Computed values

1. Na2AgF4 in P21/c: r2SCAN meta-GGA largest atomic moment 0.56 μB, magnetisation 0.00 T, lead of parallel spins over the best other order -1 meV per magnetic atom
2. Bi2GeTe4 in R-3m, start: r²SCAN: G0W0 from r2SCAN least direct gap by G0W0 from r2SCAN 0.74 eV, excess of the least direct gap over the band gap by G0W0 from r2SCAN 0.00 eV; vs experiment: band gap 0.18 eV
3. Mg32TaNb15O72 in P3: r2SCAN meta-GGA volume 11 Å³/atom
4. Cd2ZnTe3 in Imm2: r2SCAN+rVV10 energy of formation -0.5 eV/atom
5. InGa7Sb8 in F-43m, Fe on Ga's site: r2SCAN+rVV10, against HSE06's band edges defect's acceptor level, above the valence-band top 0.24 eV, defect's deepest level, from the nearer band edge 0.24 eV
6. CuBe2AlTe4 in I-42m: r2SCAN+rVV10 shear modulus 34 GPa, Young's modulus 85 GPa
7. KNa3WO5 in C2/m: an optimally tuned hybrid with spin-orbit coupling calculated band gap 6.7 eV
8. BaMo3O10 in P21/c: HSE06 hybrid DFT volume 14 Å³/atom
9. Mo5B6 in Cmmm: DFT (PBEsol) calculated band gap 0.0 eV
10. TaVCo in Amm2, (011) surface: r2SCAN meta-GGA surface energy 2.9 J/m2
11. Sc3InN2 in P63/mmc, interstitial O: r2SCAN meta-GGA binding energy of one added O atom 4.23 eV, volume that one added O atom takes up 8.5 Å³, change of the cell's net moment with one O atom added 0.00 μB
12. LuScRh2 in Fm-3m: r2SCAN meta-GGA shear modulus 54 GPa, Young's modulus 144 GPa
13. Ag2CdGeTe2Se2 in C2: HSE06 hybrid DFT calculated band gap 0.7 eV
14. La5Cu6 in Cmmm: r2SCAN meta-GGA bulk modulus 50 GPa
15. Ca2LaGe4 in Immm, (017) surface: r2SCAN meta-GGA surface energy 0.7 J/m2
16. Hf15TcO32 in P1: r2SCAN meta-GGA calculated band gap 2.3 eV
17. Ca2Rh12Sn7 in P-6: r2SCAN meta-GGA volume 18 Å³/atom
18. ordered Mg0.25Zn0.75Te in I-42m: HSE06 hybrid DFT calculated band gap 2.5 eV; vs experiment: Mg0.25Zn0.75Te (alloy, F-43m): band gap 2.4 eV (UV-vis-NIR transmittance)
19. PbTiO4 (101) in I41md: r2SCAN meta-GGA surface energy 0.8 J/m2
20. Ni(VO)2(PO4)2·4H2O in I4/m: r2SCAN+U energy of a vacancy of O in a face 4.42 eV
21. Mg2Ti2O5Cl2 in I4/mmm: HSE06 hybrid DFT calculated least direct gap 3.89 eV
22. La4Cu3O4S4 in I-42m, (116) surface: r2SCAN meta-GGA surface energy 0.8 J/m2
23. ZrPt4Ga6 in P-6m2: r2SCAN meta-GGA calculated band gap 0.0 eV
24. Co28Al in I-43m, dilute Nb impurity: r2SCAN meta-GGA heat of solution of Nb -0.58 eV, heat of solution of Nb at saturation 0.17 eV, change of volume by one atom of Nb 3.7 Å³